DFT results

Calculations on Sn2Si3CGe4 (Cm) with PET-OMat-S (machine-learned potential) yield a formation energy of 0.25 eV/atom.
Calculations on K2La2Zr3SnO12 (I4mm) with PBE yield a formation energy of -2.91 eV/atom.
With PBEsol, we obtain for Pt2CoNi5 (Immm) a formation energy of -0.02 eV/atom.
With PET-OMAD-S (machine-learned potential), we obtain for a 2D form of NbSe2 (P63/mmc) (1 layer) (remark: doubtful: it includes the strain energy of another functional's geometry) a formation energy of -0.83 eV/atom.
Calculations on Bi4Sb2Te9 (C2/m) with PET-MAD-S 1.6+D3(BJ) (machine-learned potential) yield a formation energy of -0.25 eV/atom.
With PBEsol, we obtain for ScInGaAlN4 (P2/m) a formation energy of -0.80 eV/atom.
Calculations on TaMoS4 (P-6m2) with r²SCAN+rVV10 yield a formation energy of -1.16 eV/atom.
Calculations on SrCa5 (C2/m) with r2SCAN (remark: doubtful: it includes the strain energy of another functional's geometry) yield a formation energy of 0.01 eV/atom.
With PET-OMat-S (machine-learned potential), we obtain for a 2D form of HfSnSe2Te2 (Pm) (1 layer) (remark: doubtful: it includes the strain energy of another functional's geometry) a formation energy of -0.64 eV/atom.
With LDA, we obtain for a 2D form of Re3S4Cl (P-1) (1 layer) (remark: doubtful: it includes the strain energy of another functional's geometry) a formation energy of -0.71 eV/atom.
With PBE+D3(BJ), we obtain for a sheet of MoSe2 (P21/m) (1 layer) a formation energy of -0.45 eV/atom.
Calculations on ordered Ge0.5Si0.5P (Cm) with PET-MAD-S 1.6 (machine-learned potential) yield a formation energy of 0.03 eV/atom.
Calculations on SrGeTeS6 (P312) with PBE yield a formation energy of -0.35 eV/atom.
Calculations on CuIn4 (Ccce) with PET-OMAD-S (machine-learned potential) yield a formation energy of 0.02 eV/atom.
With PBEsol, we obtain for K3P (P63/mmc) (remark: doubtful: it includes the strain energy of another functional's geometry) a formation energy of -0.22 eV/atom.
Calculations on Mg2BiSb3O12 (Cmm2) with PBEsol yield a formation energy of -1.68 eV/atom.
With rSCAN, we obtain for Li3AuH4O4 (Cm) (remark: doubtful: it includes the strain energy of another functional's geometry) a formation energy of -1.30 eV/atom.
Calculations on InAlPAs (R3m) with LDA yield a formation energy of -0.34 eV/atom.
With PBE, we obtain for In2Al2P3As (Pmm2) a formation energy of -0.40 eV/atom.
As measured, GeBi2Te4 (R-3m) has a formation enthalpy of -149.8 kJ/mol (powder, 298 K, EMF of concentration cells). Calculations on GeBi2Te4 (R3m) with RPBE (remark: doubtful: it includes the strain energy of another functional's geometry) yield a formation energy of -0.17 eV/atom.
Experimentally, AuSe (C2/m) has a formation enthalpy of -1.9 kcal/mol (α, 298 K). With PBE, we obtain for AuSe (C2/m) (remark: doubtful: it includes the strain energy of another functional's geometry) a formation energy of -0.07 eV/atom.
With PBE, we obtain for MoP (P-6m2) a formation energy of -0.69 eV/atom.
Calculations on Rh3Te4 (C2/m) with AM05 (remark: doubtful: it includes the strain energy of another functional's geometry) yield a formation energy of -0.27 eV/atom.
With PET-OMat-S+D3(BJ) (machine-learned potential), we obtain for a 2D form of AlIn5Se6 a formation energy of -0.46 eV/atom.